Simulation summary

S4N4 (space group #121) by hybrid DFT (HSE06) -> calculated E_g^dir 3.00 eV
Ge3TeSe2 (space group #12) by hybrid DFT (HSE06) -> calculated E_g^dir 0.33 eV
pyrochlore Y2Ge2O7 (space group Fd-3m) by hybrid DFT (HSE06) -> calculated E_g^dir 5.39 eV, ρ 5.97 g cm⁻³, signed distance to the hull of all other phases (positive above) 11 meV atom⁻¹
MgAu2GeSe4 (space group #82) by hybrid DFT (HSE06) -> calculated E_g^dir 0.51 eV
CaAu2O4 (space group #88) by hybrid DFT (HSE06) -> calculated E_g^dir 3.35 eV
ZnTe (space group #216) by DFT (r2SCAN) -> calculated E_g^dir 1.78 eV; vs experiment: band gap = 2.26 eV (bulk)
SrS2 (space group #140) by hybrid DFT (HSE06) -> calculated E_g^dir 3.04 eV
zavaritskite (BiOF) (space group #129) by hybrid DFT (HSE06) -> calculated E_g^dir 4.51 eV, calculated SOC-corrected band gap 4.04 eV; vs experiment: band gap = 3.93 eV (powder, diffuse reflectance), band gap = 3.4 eV